Calculations on HfTa2ZrSi4 [Pmm2] (+2% biaxial strain in the (001) plane) with rev-vdW-DF2 yield a D(E) averaged from about 0.2 eV below to about 0.2 eV above EF of 0.456 states/eV per atom. With PBE+D3(BJ), we obtain for Tl6Sb5Bi [P-4m2] (uniaxial [100] strain of -3%) a D(E) averaged from about 0.4 eV below to about 0.4 eV above EF of 0.227 states/eV per atom. Calculations on Sc3YIn2N6 [C2/m] with DFT-LDA yield an effective mass of electrons of 0.29 mₑ. With PBE+D3(BJ), we obtain for hexagonal trisodium antimonide a lowest zone-center optical phonon frequency (negative if imaginary) of 44.97 1/cm. With PBE+D3(BJ), we obtain for W4As3Te2I3 [Pm] a ΔHf of 0.11 eV/atom. With GGA-PBE, we obtain for RhCo3 [Pm-3m] a ΔHf of 0.05 eV/atom. Calculations on TeMoO6 [Cmmm] with PET-MAD-S 1.6 (machine-learned potential) yield a lowest zone-center optical phonon frequency (negative if imaginary) of -302.8 1/cm. Calculations on ordered In0.5Al0.5N [I-42d] with PET-OMAD-S (machine-learned potential) yield a volume of 12.7 Å³ per atom. With PBEsol+D3, we obtain for Ge3SiO8 [C2/m] (-2.4% uniaxial strain along [100]) a strain-induced change in total energy of 2.636 meV per atom and a uniaxial stress (+ tensile, − compressive) of -4.075 GPa. With GGA-PBEsol, we obtain for Si (elemental silicon) [Ia-3] ((001) biaxial strain, ε = +3%) a strain-induced change in total energy of 18.12 meV per atom and a direction-averaged in-plane stress σip (positive for tension) of 5.303 GPa. Calculations on Ta6NbC7 [Immm] ((001) biaxial strain, ε = -0.5%) with r2SCAN meta-GGA yield an a of 3.138 Å, a unit-cell edge length b of 4.447 Å, a lattice parameter c of 22.16 Å, a mass density of 13.56 g/cc, an average nearest-neighbor distance ⟨dNN⟩ of 2.221 Å and a shortest bond length from C to its first coordination sphere of 2.215 Å. Calculations on Cu2SbBr [R-3m] with GGA-PBE yield a D(E) averaged from about 0.2 eV below to about 0.2 eV above EF of 0.347 states/eV per atom and an avg. Fermi velocity vF of 6.712 10⁵ m/s. With PET-OMat-S (machine-learned potential), we obtain for VCrCSi [R3m] a volume of 11.1 Å³ per atom. Calculations on CuCd4As3 [P-6m2] (external pressure of 1.5 GPa) with GGA-PBEsol yield an a of 4.695 Å, a lattice parameter c of 8.632 Å, a mass density of 7.436 g/cc, an average nearest-neighbor distance ⟨dNN⟩ of 2.716 Å, a shortest bond length from As to its first coordination sphere of 2.580 Å and a longest As bond length in the first coordination shell of 3.026 Å. With PET-OMat-S (machine-learned potential), we obtain for ScSb (scandium monoantimonide) [P6_3/mmc] a volume of 31.7 Å³ per atom. Experimentally, ScSb (Fm-3m) has a volume of 24.87 Å³/atom (diffraction). With MS2, we obtain for a sheet of Nb2WMoS6Se2 (+1.5% biaxial strain in its plane) a D(E) averaged from about 0.2 eV below to about 0.2 eV above EF of 0.497 states/eV per atom. Calculations on rock-salt YSe [Fm-3m] (at 1.5 GPa) with SevenNet-l3i5 (machine-learned potential) yield a volume of 23.7 Å³ per atom. Experiment gives YSe (Fm-3m) at ambient pressure a volume of 23.76 Å³/atom (diffraction). With GGA-PBE, we obtain for spinel cobalt(II) chromite a largest on-site spin moment of 2.713 μ_B. Calculations on rock salt yttrium mononitride (+1.6% (001) biaxial strain, out-of-plane dimension fixed) with GGA-PBEsol (remark: doubtful: the gap is so narrow that the bands may be crossed or inverted) yield a calculated band gap Eg of 0.06 eV. When unstrained YN (Fm-3m) is measured, the band gap is 1.5 eV. With PET-OMAD-S (machine-learned potential), we obtain for YScIn2N4 [Cm] a volume of 12.7 Å³ per atom. Calculations on K2Mg2SbBi [P4mm] with PBEsol+D3 yield an effective mass of electrons of 0.10 mₑ. Calculations on In2NSb [P-4m2] with DFT-LDA yield a volume of 23.4 Å³ per atom. Calculations on CuInO3 [R3m] with GGA-PBE yield a D(E) averaged from about 0.2 eV below to about 0.2 eV above EF of 0.384 states/eV per atom. With LAK, we obtain for ordered Sn0.5Ge0.5O2 [Cmmm] a ΔHf of -1.92 eV/atom.